compound  symmetry  system  theory  remark  result  observed
C15 ZrMo2  Fd-3m, #227  -  r2SCAN+D3  -  elastic constant C33 273 GPa; elastic constant C44 68.5 GPa; elastic constant C66 68.5 GPa  -
alpha-GeSe  Pnma  -  r2SCAN0  -  electronic permittivity 9.66  -
grossite CaAl4O7  -  -  DFT (LDA)  -  energy of formation -3.4 eV/atom  formation enthalpy -3999.1 kJ/mol (298 K)
rock-salt CaO  Fm-3m  -  PBE0  -  energy of formation -3.0 eV/atom  formation enthalpy -634.29 kJ/mol (298 K)
YbVO4  I41/amd  -  HSE06+D3  -  theoretical band gap 4.6 eV  band gap 3.79 eV (optical absorption)
fluorite ThO2  -  -  DFT (r2SCAN)  -  volume 15 Å³/atom  volume 14.57 Å³/atom (diffraction)
monoclinic K3YF6  -  -  DFT-PBE  -  highest phonon at Γ with LO-TO splitting 445 cm⁻¹  -
B2 YMg  Pm-3m  -  BLYP  -  volume 28 Å³/atom  volume 27.37 Å³/atom (diffraction)
Ca4GdO(BO3)3  Cm, #8  -  vdW-DF-cx  -  elastic constant C33 160 GPa; elastic constant C44 25.0 GPa; elastic constant C66 49.7 GPa  -
Bi2MnTe4  R-3m, #166  -  optB86b-vdW  in its own antiferromagnetic order  net moment 0.0 μB/atom  -
Ce3Pd3Bi4  I-43d, #220  -  rev-vdW-DF2  -  longitudinal speed of sound 3.51 km/s; transverse speed of sound 1.84 km/s; Debye temperature 210 K  -
cubic perovskite RbCoF3  -  -  BEEF-vdW  -  lattice constant a 4.236 Å  a = 4.127 Å (cubic perovskite)
cubic perovskite KMnF3  -  -  r2SCAN+U  -  elastic constant C33 128 GPa; elastic constant C44 25.0 GPa; elastic constant C66 25.0 GPa  C44 25.6 GPa (perovskite, single crystal, 298 K, Brillouin light scattering)
MnP-type RhGe  -  -  RPBE  -  lattice constant a 5.746 Å; lattice constant b 3.363 Å; lattice constant c 6.531 Å  a = 5.704, b = 3.215, c = 6.504 Å (orthorhombic MnP-type, Pnma setting, single crystal X-ray diffraction, on the paper's own axes)
BN  F-43m, #216  -  AM05  without LO-TO splitting  top optical phonon 1049 cm-1  highest zone-centre phonon 1055 cm⁻¹ (zinc blende, UV Raman)
MAX-phase Ti2GaN  -  -  r2SCANh  -  bulk modulus 179 GPa  bulk modulus 189 GPa (anvil cell compression)
cubic Rb2S  -  -  DFT (r2SCAN)  -  energy of formation -1.2 eV/atom  formation enthalpy -362 kJ/mol (298 K, thermochemical tables)
rock-salt CoO  -  -  r2SCAN+U  -  volume 10 Å³/atom  volume 9.71 Å³/atom (diffraction)
TlBiTe2  R-3m  -  HSEsol  -  volume 34 Å³/atom  -
InPS4  I-4  -  r2SCAN0  -  volume 25 Å³/atom  volume 23.87 Å³/atom (diffraction)
CoTiO3  R-3, #148  on the r2SCAN+U structure  G0W0@HSE06  -  theoretical band gap 4.0 eV  band gap 2.25 eV
LuFeO3 orthoferrite  -  -  r2SCAN+D4  -  energy of formation -2.8 eV/atom  -
PtAs2  Pa-3  on the r2SCAN structure  mBJ  -  theoretical band gap 0.3 eV  band gap 0.5 eV
chalcopyrite CdGeP2  I-42d  on the r2SCAN structure  an optimally tuned hybrid with spin-orbit coupling  -  theoretical band gap 1.6 eV  band gap 1.8 eV (0 K)
Heusler Pd2HfAl  Fm-3m  -  r2SCAN+rVV10  -  longitudinal speed of sound 4.38 km/s; transverse speed of sound 1.50 km/s; Debye temperature 201 K  Debye temperature 182 K (polycrystal, calorimetric, T³ term of the low-temperature heat capacity)
Heusler Ni2TiGa  -  -  DFT-PBEsol  -  energy of formation -0.6 eV/atom  formation enthalpy -170 kJ/mol, or -0.4405 eV/atom (298 K, direct reaction calorimetry)
CeOs4P12  Im-3, #204  -  DFT (r2SCAN)  -  elastic constant C33 367 GPa; elastic constant C44 129 GPa; elastic constant C66 129 GPa  -
Cs2ZnSn3Se8  P212121, #19  on the r2SCAN+rVV10 structure  LC-ωPBE  -  theoretical least direct gap 6.57 eV  band gap 2.12 eV (orthorhombic)
CaFe2O4-type SrIn2O4  -  -  optB86b-vdW  -  lattice constant a 9.864 Å; lattice constant b 3.295 Å; lattice constant c 11.552 Å  a = 9.809, b = 3.265, c = 11.449 Å (diffraction, on the paper's own axes)
zinc-blende HgSe  -  -  HSE06+D3  -  energy of formation -0.3 eV/atom  formation enthalpy -58.6 kJ/mol (sphalerite)
Cs2HgCl4  Pnma, #62  -  DFT (r2SCAN)  -  isotropic shear modulus 3.39 GPa; isotropic Young's modulus 9.16 GPa; isotropic Poisson's ratio 0.351; elastic constant C12 7.7 GPa; elastic constant C13 6.7 GPa; elastic constant C33 10.8 GPa  -
monoclinic InTaO4  -  -  hybrid DFT (HSE06)  -  lattice constant b 5.793 Å; lattice constant c 5.160 Å; cell angle β 91.38 degrees  a = 4.826, b = 5.775, c = 5.155 Å (wolframite, powder XRD, on the paper's own axes)